DFT results

Br substituting for Se (next to 3 Ta) in a sheet of VTaCSe2 (25% Br) was studied in DFT-LDA (remark: doubtful), where its work function equals 4.39 eV. A La-for-Sr substitution in monoclinic Ga2 Sr1 Y1 Zn2 (C2/m, no. 12) (1 in 4) was studied in r²SCAN, where its lattice constant a equals 7.696 Å, its lattice constant b equals 4.442 Å, its lattice constant c equals 7.773 Å, its mean distance from the doped site to its 14 nearest neighbours equals 3.469 Å and its change in volume per atom equals -0.997 %. A neutral Mn vacancy (next to 2 Al, 6 Mn and 6 V) in V5Mn6Al (Immm) (24-atom cell, from the pure elements) was studied in r2SCAN+rVV10 (remark: doubtful), where its formation energy equals 2.56 eV. Within HSE, monoclinic Mo1 N3 Y1 (P2_1/m, no. 11) is found to have a formation energy of -0.95 eV/atom. The (100) surface plane of orthorhombic As2 Ba1 Mg1 Sr1 (Cmc2_1, no. 36) (4.5 Å film) was studied in HSE, where its ionization potential equals 2.92 eV. A neutral Se vacancy (next to 1 Cd, 1 Hg and 2 Pb) in PbCd2Hg2Se5 (P1) (30-atom cell) was studied in GGA-PBEsol, where its mean outward shift of the defect site's first shell of neighbours equals -0.588 Å and its largest shift of a host atom equals 1.912 Å. orthorhombic Ag1 Au1 Cu1 Ga2 (Fmm2, no. 42) was studied in BEEF-vdW, where its density of states within about 0.4 eV of the Fermi level equals 0.296 states/eV per atom. Neutral Nb on the Mo site (site 3 of 3) in monoclinic Mo5 Nb6 Pt1 (C2/m, no. 12) (24-atom cell, from the pure elements) was studied in HSE (remark: doubtful: it includes the strain energy of another functional's geometry), where its formation energy equals 0.17 eV. Within r2SCAN-L, Nb2W3Mo2 (R-3m) is found to have a density of states within about 0.4 eV of the Fermi level of 0.472 states/eV per atom. Within GGA-PBEsol, the (11-20) surface plane of trigonal Eu2 O2 S1 (P-3m1, no. 164) (3.8 Å film) (remark: doubtful: differences from other cells or methods may come from unequal k-meshes, smearings or other settings) is found to have a largest spin moment on one atom of 6.100 μB. orthorhombic Ni5 Pd1 Si3 (Amm2, no. 38) was studied in GGA-PBEsol, where its formation energy equals -0.59 eV/atom. monoclinic Ag6 Mg5 Pb1 (C2/m, no. 12) was studied in HSE, where its calculated band gap equals 0.00 eV. Within DFT-LDA, the (110) surface plane of cubic Hf1 Mg1 Ni1 Zn1 (F-43m, no. 216) (6.7 Å film) is found to have a density of states within about 0.2 eV of the Fermi level of 0.839 states/eV per atom. Within GGA-PBEsol, monoclinic Cd1 Pb1 S2 Se2 Sn2 (C2/m, no. 12) is found to have a mean distance from Se to its 6 nearest neighbours of 2.934 Å and a mean distance from S to its 6 nearest neighbours of 2.893 Å. A Se-for-S substitution in rhombohedral Bi1 Rh1 S2 (R-3m, no. 166) (1 in 14) was studied in HSE, where its substitution energy equals 0.20 eV. Within r2SCAN+SOC, the (111) surface plane of L12 TaRh3 (Pm-3m, no. 221) (11.1 Å film) is found to have a density of states within about 0.2 eV of the Fermi level of 0.795 states/eV per atom. Within HSE, the (100) surface plane of tetragonal Ni1 Rh1 Ta1 Zn1 (I-4m2, no. 119) (5.8 Å film) is found to have a calculated band gap of 0.00 eV. The (100) surface plane of orthorhombic Al1 In2 Sb3 (Pmmn, no. 59) (7.5 Å film) was studied in GGA-PBEsol, where its mean distance to the nearest neighbour equals 2.913 Å, its distance between the film's outermost nuclei equals 5.558 Å and its shortest distance between two atoms equals 2.775 Å. The (001) surface plane of monoclinic VP4 (vanadium tetraphosphide) (C2/c, no. 15) (5.4 Å film) was studied in PBEsol+DMFT, where its largest lasting moment of a d shell in the paramagnet equals 0.850 μB, its largest instantaneous moment of a d shell equals 2.035 μB and its mass enhancement of the quasiparticles equals 1.823. A Cu-for-Li substitution (site 2 of 2) in hexagonal dilithium peroxide (P6_3/mmc, no. 194) (1 in 16) was studied in r²SCAN, where its calculated widest gap near the Fermi level equals 1.590 eV and its calculated gap between filled and empty levels equals 0.000 eV. Experiment gives undoped LiO (P63/mmc) an optical gap of 3.0 eV (powder, 295 K, UV/Vis diffuse reflectance). Within PET-OMat-S (machine-learned potential), the (100) surface of VRh (Cmmm) (17.3 Å film) is found to have a surface energy of 2.60 J/m2. A freestanding sheet of monoclinic Al2 Se5 (C2/m, no. 12) (2 layers) was studied in TASK (remark: doubtful: the result may have an error that comes from the set-up or the analysis), where its electron effective mass equals 0.35 m_e. Within r²SCAN, tetragonal Au1 Se4 Y5 (I4/m, no. 87) is found to have a volume of 24.5 Å³/atom. Within GGA-PBEsol, hexagonal Ga3 Ir2 Ni1 Ti3 (P-62m, no. 189) is found to have a bulk modulus of 190 GPa.